Calculated properties

When Sr2Ti6O13 (No. 12) is calculated with r²SCAN, the calculated band gap is 0.13 eV.
Measurements on ZrGeO4 (I41/a) find a volume of 10.41 Å³/atom (diffraction). When ZrGeO4 (I41/a) is calculated with r²SCAN, the volume is 10.5 Å³ per atom.
When the (1 0 0) facet of Zr2Ir (No. 140) is calculated with r²SCAN, the surface energy is 1.96 J/m².
We ran r²SCAN on BaLa2Co (P-3m1) and found that its density is 5.31 g/cm³, its energy above competing phases is 88 meV/atom, its cohesive energy is 3.61 eV/atom and its states at Fermi level is 0.68 per eV per atom.
When ZnBe3Se4 (I-42m) is calculated with AFQMC on cohesion (against r2SCAN), the correction by AFQMC to the cohesive energy is -0.01 eV per atom.
When the (1 1 0) facet of CaAg9Al2 (No. 141) is calculated with r²SCAN, the surface energy is 0.91 J/m².
We ran revTPSS on Th2TiAl3 (No. 166) and found that its density is 7.67 g/cm³ and its states at Fermi level is 0.90 per eV per atom.
We ran HSE06 on CuV5O12 (C2) (remark: the magnetic order is undecided) and found that its magnetic moment is 0.00 μB per atom.
When the (100) surface of BaIr2In3 (Cmcm) is calculated with r2SCAN+rVV10, the work function is 2.73 eV.
When SiPo (No. 160) is calculated with r2SCAN+rVV10, the formation energy is 0.38 eV per atom.
When Si2BP (No. 160) is calculated with r²SCAN, the formation energy is 0.04 eV per atom.
When the (0 1 0) facet of MgAlON (No. 29) is calculated with r²SCAN, the ionization energy is 4.22 eV.